compound; space group; case; theory; volume [Å³/atom]; lab value
RbK2P; Fm-3m; -; PET-MAD-S 1.6 (machine-learned potential); 31.9; -
cubic Mn2RuSn; F-43m, No. 216; -0.5% biaxial strain in the (111) plane; HISS; 15.9; -
fluorite-type CoSi2; Fm-3m; -1% biaxial strain in the (001) plane; GFN1-xTB (tight binding); 13.6; unstrained CoSi2 (Fm-3m): volume = 12.87 Å³/atom (diffraction)
In3Zr5; Cmmm, No. 65; -; HSE12s; 22.3; -
zincblende BeS; -; +3% biaxial strain in the (001) plane; MS-PBEl; 15.1; -
LaSeF; R-3m; -; r²SCAN; 25.2; -
Al2Pt3RhY2; P3m1, No. 156; -; PBEsol; 18.0; -
O2Si; Ima2, No. 46; -; CAM-B3LYP; 18.3; O2Si (P3221): volume = 13.03 Å³/atom (diffraction)